With r2SCAN, we obtain for Y$_2$FePt$_3$Si$_4$ in P$\bar{4}$m2 a formation energy from the elements of -1.0 eV atom⁻¹.

With r2SCAN shifted to the HSE06 gap, we obtain for RhGeTe in Pbca a refractive index n$_a$ at 589 nm of 4.62, a RI at 589 nm (along b) of 4.91 and a real part of the refractive index for E ∥ c at 589 nm of 5.22.

Calculations on MgAgZn$_2$ in Pmmn with r2SCAN yield an electric field gradient V$_{zz}$ at Zn of 0.88 ×10²¹ V/m², a η$_Q$(Zn) of 0.38, a Zn NQCC (absolute value) of 2.59 MHz and a highest ν$_{NQR}$(Zn) of 0.757 MHz.

Calculations on La$_2$AmO$_5$ in C2/c with r2SCAN yield a μ_Am of 4.54 Bohr magnetons.

Calculations on NaMgHg$_2$F$_8$ in C2/m with r2SCAN yield a magnitude of the Hg spin magnetic moment with spin-orbit coupling of 0.17 Bohr magnetons and a total spin magnetic moment with spin-orbit coupling of 0.97 μB per formula unit.

Calculations on ordered YIn$_{0.8}$Al$_{0.2}$ in P4/mmm with r2SCAN yield a DOS at the Fermi level of 0.43 per eV per atom.

With r2SCAN+rVV10, we obtain for C$_{16}$H$_{14}$N$_4$O$_4$ in P$\bar{1}$ a nitrogen 2p occupation number per atom of 3.1 and an occupied N 2p band centre relative to the VBM of -5.53 eV.

With r2SCAN, we obtain for ordered PtIn$_{0.5}$Ga$_{0.5}$ in Pmmn a volume-specific absorption cross-section σ$_{abs}$/V of a small sphere in H₂O (400–700 nm) of 16 μm²/μm³ and a volume-specific absorption cross-section σ$_{abs}$/V of a small sphere in H₂O (700–1350 nm) of 7.1 μm²/μm³.

With r2SCAN, we obtain for Li$_3$AlSb$_2$ in Ibam a calculated smallest direct gap including spin–orbit coupling (SOC) of 0.78 eV.

With r2SCAN, we obtain for Pd$_8$PtTe$_2$ in C2/m a nearest-neighbour Pd–Te distance of 2.61 Å and a nearest-neighbour Pd–Pt distance of 2.74 Å.

Calculations on YSc$_2$RhIn$_3$Ge$_2$ in Amm2 with r2SCAN yield an incompressibility of 95 GPa.

Calculations on K$_2$Ce(PO$_4$)$_2$ in P2$_1$/c with r2SCAN yield a phosphorus 3p occupation number per atom of 1.0, an occupied P 3p band centre relative to the VBM of -4.56 eV, an oxygen 2p occupation number per atom of 5.0 and an occupied O 2p band centre relative to the VBM of -2.22 eV.

With r2SCAN+rVV10, we obtain for LaH$_2$I$_3$ in C2/m an average net Bader charge per La atom of 1.89 e, an average net Bader charge per H atom of -0.01 e and an average net Bader charge per I atom of -0.62 e.

Calculations on Li2BaIn2Sn2 in R-3m with r2SCAN yield a real dielectric function ε$_1$(633 nm) of 8.8 and an imaginary part of the dielectric function at 633 nm of 27.

With r2SCAN shifted to the HSE06 gap, we obtain for KCo5S8 in C2/m a calculated onset–gap separation (E$_{onset}$ − E$_{gap}$) of 0.32 eV, a direct-transition absorption onset at α = 10 × 10⁴ cm⁻¹ of 1.64 eV, an α at 589 nm (direct transitions only) of 44 per μm and an ideal solar conversion efficiency of a 0.5 micron thick PV cell without phonon-assisted absorption of 22.7 %.

Calculations on ScCoSb in P$\bar{6}$2m with r2SCAN yield a DOS at the Fermi level of 0.18 per eV per atom.

Calculations on La$_2$MgZn$_{16}$ in R3m with r2SCAN yield a DOS at the Fermi level of 0.22 per eV per atom.

With r2SCAN+U, we obtain for BiNiRhO$_6$ in P4$_2$nm a hole effective mass in the ab plane of 3.8 m0 and an effective hole mass along the crystallographic c axis of 11 m0.

Calculations on Ni7Ga in Fm-3m with r2SCAN yield an electric field gradient V$_{zz}$ at Ga of 0.00 ×10²¹ V/m².

Calculations on CuCoO$_3$ in R$\bar{3}$ with r2SCAN+U yield a maximum integrated spin magnetization within an atomic sphere of 0.90 Bohr magnetons.

With r2SCAN, we obtain for ScAlGe in Pnma an orbital-resolved DOS at E$_F$ for Sc 3d (eV⁻¹ per Sc atom) of 0.53, an orbital-resolved DOS at E$_F$ for Al 3p (eV⁻¹ per Al atom) of 0.14, an orbital-resolved DOS at E$_F$ for Ge 4s (eV⁻¹ per Ge atom) of 0.035 and an orbital-resolved DOS at E$_F$ for Ge 4p (eV⁻¹ per Ge atom) of 0.14.

Experimentally, Ca2Bi (I4/mmm) has a volume of 30.71 Å³/atom (diffraction). Calculations on Ca2Bi in I4/mmm with r2SCAN+rVV10 yield an average volume per atom of 33 Å³ per atom.

Calculations on WPt$_2$ in Cmcm with r2SCAN yield an interband imaginary permittivity ε″ at 0.5 eV of 46, an interband imaginary permittivity ε″ at 0.75 eV of 33, an interband imaginary permittivity ε″ at 1 eV of 27, an interband imaginary permittivity ε″ at 1.25 eV of 26, an interband imaginary permittivity ε″ at 1.5 eV of 30 and an interband imaginary permittivity ε″ at 2 eV of 28.

With HSE06, we obtain for Np$_2$O$_5$Cl$_4$ in P$\bar{1}$ a calculated minimum direct band gap of 2.27 eV, a calculated band-gap energy (incl. SOC) of 1.76 eV and a calculated smallest direct gap including spin–orbit coupling (SOC) of 1.76 eV.